Computed values

EAM (force field) gives Pt2Ni3Cu5 (space group C2/m) (-3% uniaxial strain along [100]) a mean atomic volume of 11.5 Å3/atom. DFT (PBE) predicts that orthorhombic Zn4CdSSe4 (space group No. 44) (applied [001]–[100] shear of +2.4%) has a hole effective mass (harmonic mean over directions) of 0.252 m_e. DFT (PBE) predicts that monoclinic NbHf (space group No. 8) has a near-Fermi-level density of states (DOS, window half-width ≈ 0.2 eV) of 1.446 states/eV per atom. RPBE gives Y2MnNiPb2 (space group P-4m2) an E_form of -0.27 eV per atom. PBE+U gives RbGd2CuSe4 (space group Cmcm) a mean atomic volume of 27.5 Å3/atom. In the lab, RbGd2CuSe4 (Cmcm) shows a volume of 26.63 Å³/atom (diffraction). HSE06@PBE predicts that tetragonal ordered AlSb0.8As0.2 (space group No. 82) has a calculated E_g (direct) of 2.245 eV. HSE06@PBE gives orthorhombic HfGeTe4 (space group No. 36) a calculated energy band gap of 0.65 eV. As measured, it has an optical gap of 0.6 eV (assuming an indirect gap, at room temperature, from a Tauc plot of absorption). r2SCAN meta-GGA gives a nanosheet of SnSSe (uniaxial strain of +2.4% parallel to the shortest primitive vector) (remark: doubtful) an ionisation energy of 6.71 eV.